First-principles data

[rigid-ion Morse (force field)] orthorhombic GeO2 in Pccn, #56: volume = 16.9 Å³/atom [experiment: GeO2 (P42/mnm): volume = 9.22 Å³/atom (diffraction)]
[PET-OMAD-S (machine-learned potential)] β-MoGe2 in I4/mmm, #139: volume = 14.8 Å³/atom [experiment: MoGe2 (Pnma): volume = 15.65 Å³/atom (diffraction)]
[PET-OMat-S (machine-learned potential)] rhombohedral NiCoAl2 in R3m, #160: volume = 12.8 Å³/atom
[AM05] cubic GaN: volume = 11.5 Å³/atom [experiment: GaN (P63mc): volume = 11.52 Å³/atom (diffraction)]
[LDA] cubic AsTe in Fm-3m, #225: volume = 24.4 Å³/atom
[PBE] cubic Cr4Al13Si4 in F-43m, #216: volume = 15.4 Å³/atom
[LDA] hexagonal ordered Si0.5Sn0.5 in P63mc, #186: volume = 26.2 Å³/atom
[PBE] tetragonal Ba2ZrTiO6 in P4mm, #99: volume = 14.2 Å³/atom
[PBE] tetragonal ordered Hf0.5Zr0.5O2 in P-4m2, #115, -1% [001] uniaxial strain: volume = 11.3 Å³/atom
[PBEsol] orthorhombic BaSrNbTiO6 in Pmmm, #47: volume = 12.7 Å³/atom
[r2SCAN+rVV10] InAl2Sb3 in P3m1: volume = 23.9 Å³/atom
[CHGNet 0.3.0 (machine-learned potential)] tetragonal NiCu2Zn in P4/mmm, #123, (001) biaxial strain, ε = +0.8%: volume = 12.0 Å³/atom [experiment: unstrained NiCu2Zn (P4/mmm): volume = 12.01 Å³/atom (diffraction)]
[PBE+D3(BJ)] monoclinic ZrSe3 in P21/m, #11: volume = 23.0 Å³/atom [experiment: volume = 23.89 Å³/atom (diffraction)]
[PET-OMat-S (machine-learned potential)] cubic PtNiSi in F-43m, #216, under an applied pressure of 15 GPa: volume = 13.7 Å³/atom
[PBEsol] trigonal ordered Sn0.25Si0.75 in P3m1, #156: volume = 23.1 Å³/atom
[rev-vdW-DF2] MoPtSe4 in P-6m2: volume = 20.9 Å³/atom
[SCAN] cubic RuSi in Fm-3m, #225: volume = 14.0 Å³/atom
[PET-OMAD-S (machine-learned potential)] ScInAlN3 in Imm2: volume = 10.7 Å³/atom
[PET-OMat-S (machine-learned potential)] Ga4AlP2Bi3 in R3m: volume = 28.3 Å³/atom
[r2SCAN] orthorhombic IrMoO5 in Amm2, #38, (001) biaxial strain, ε = -1.2%: volume = 12.8 Å³/atom
[MACE-MPA-0 (machine-learned potential)] face-centered cubic Ir, under an applied pressure of 8 GPa: volume = 14.1 Å³/atom [experiment: Ir (Fm-3m) at ambient pressure: volume = 14.15 Å³/atom (diffraction)]
[MACE-MPA-0 (machine-learned potential)] 3R-LaCuO2: volume = 18.4 Å³/atom [experiment: volume = 18.10 Å³/atom (diffraction)]
[AM05] trigonal ordered GaAs0.5Sb0.5 in P3m1, #156: volume = 26.2 Å³/atom
[PBEsol] cubic NaSn3 in Pm-3m, #221: volume = 25.6 Å³/atom
[LDA] Ge3Si5 in Amm2, -0.8% uniaxial strain along [010]: volume = 20.5 Å³/atom
[PBE+U] Pb2Ni3F10 in C2/m: volume = 13.2 Å³/atom
[LDA] cubic CsNbO3 in Pm-3m, #221: volume = 13.4 Å³/atom [experiment: CsNbO3 (P21/c): volume = 18.67 Å³/atom (diffraction)]
[PBEsol] monoclinic HfGe4SiN8 in C2/m, #12, -0.75% [001] uniaxial strain: volume = 10.3 Å³/atom
[SevenNet-0 (machine-learned potential)] MgRuPBi in R3m: volume = 22.5 Å³/atom
[r2SCAN] lonsdaleite (C) in P63/mmc, #194: volume = 5.7 Å³/atom [experiment: volume = 5.66 Å³/atom (diffraction)]
[PBEsol] L11 PtCo in R-3m, #166 (remark: not the ground state): volume = 13.0 Å³/atom [experiment: PtCo (P4/mmm): volume = 13.34 Å³/atom (diffraction)]
[PBE] orthorhombic ZrSnSe4 in Imma, #74: volume = 27.7 Å³/atom